DFT results

formula  symmetry  system  theory  remark  result  expt.
CaNbB4  P6/mmm  interstitial H  r2SCAN meta-GGA  in a cell of 18 atoms  interstitial hydrogen binding energy -0.39 eV; partial atomic volume of a single added H atom 2.0 Å^3  -
ClMn₂O₆Sb₃  P2/c  -  r2SCAN+U+rVV10  -  largest local moment 4.10 μ_B; μ0M 0.00 T; energy by which FM order is favored over the best competing order -19 meV per magnetic atom  -
Ag₃Mg₅  P4/mmm  -  r2SCAN meta-GGA  -  mean atomic volume 19 Å3/atom  -
AuCdRbS₂  Pcca  -  r2SCAN meta-GGA  -  net magnetization 0.0 μ_B/atom  -
F₂LuO₂Y  R3m  -  r2SCAN+U ΔSCF, scaled to measurement  -  estimated E_abs (Ce³⁺, lowest 4f→5d) 3.40 eV  -
KMgO₉P₃  P-6c2  -  r2SCAN meta-GGA  -  hole polaron level above the VBM 2.21 eV; hole self-trapping energy 0.823 eV  -
F₁₀O₂Te₂Xe  P2₁/c  -  r2SCAN+rVV10  -  mean atomic volume 16 Å3/atom  -
GeLaRh₂  Cmcm  -  r2SCAN meta-GGA  -  bulk modulus 133 GPa  -
Ca3PI3  I4132  -  an estimate of Ce³⁺'s light (r2SCAN+U ΔSCF and a learned potential's force constants, scaled to measurement)  -  estimated Ce³⁺ 5d→4f emission energy 2.41 eV  -
AlGe₃LaRh₆  P-6m2  -  r2SCAN meta-GGA  -  density 9.64 g cm⁻³; energy relative to competing phases 31 meV/atom; cohesive energy of the solid 5.53 eV per atom; density of states at the Fermi energy 0.40 per eV per atom  -
tin(II) monofluorophosphate  P2₁/c  scheme: MBD-FI, parts: layers  HSE06+MBD-FI (on r2SCAN+rVV10's structures)  -  exfoliation energy at the HSE06+MBD-FI level 13.7 meV Å⁻²  -
Cu₃Mg₂Pt  R-3m  (01-12) surface plane  r2SCAN meta-GGA  -  γ_surf 1.5 J/m²  -
Ag₁₀Al₂Ca  Fmmm  -  r2SCAN meta-GGA  -  bulk modulus 90 GPa  -
Rb3In2Sb3  Cmcm  -  a learned potential, on slabs that it relaxed and DFT didn't  -  area-weighted surface energy of the Wulff shape (MLIP-relaxed slabs, no DFT relaxation) 0.26 J/m²; area fraction of the dominant facet family in the Wulff shape (MLIP-relaxed slabs, no DFT relaxation) 45 %; Wulff shape flatness (MLIP-relaxed slabs, no DFT relaxation) 1.895; Wulff shape elongation (MLIP-relaxed slabs, no DFT relaxation) 1.13; Wulff particle sphericity Ψ (surface slabs relaxed by a machine-learning force field, not DFT) 0.81  -
orthorhombic perovskite scandium aluminate  -  -  r2SCAN, at 300 K with vibrations  -  r2SCAN volume at 300 K including vibrational effects 9.40 Å3/atom  volume 9.30 Å³/atom (293 K, diffraction)
GeSc₆Se₅  C2/m  (10-1) surface plane  r2SCAN meta-GGA  -  γ_surf 0.6 J/m²  -
MoSi2-type PdTi₂  -  -  r2SCAN meta-GGA  -  mean atomic volume 16 Å3/atom  volume 16.00 Å³/atom (diffraction)
Hf5ZrC4N2  C2/m  -  r2SCAN meta-GGA  -  density 11.92 g cm⁻³; cohesive energy of the solid 7.87 eV per atom; density of states at the Fermi energy 0.183 per eV per atom  -
C₆NbTa₅  C2/m  indium dissolved at low concentration  r2SCAN meta-GGA  -  E_sol(In_Nb) 3.42 eV; enthalpy of solution of In substituting for Nb at the solubility limit 3.42 eV; relaxation volume of In on the Nb site 3.9 Å^3  -
orthorhombic CaO₃V  Pnma  -  r2SCAN+U  -  lowest zone-centre optical mode frequency 119 cm⁻¹  -
LiCu7Ga8O16  P1  -  HSE06 hybrid DFT  -  calculated Eg 1.4 eV  -
Fe₂Ga₃Mn₄  I4/mmm  -  r2SCAN meta-GGA  -  E_f -0.1 eV per atom  -
GePdSc  P-62m  -  r2SCAN+rVV10  -  G 63 GPa; Young's modulus 164 GPa  -
HfTi3N2  Amm2  (120) surface  DFT (PBEsol)  -  γ_surf 2.5 J/m²  -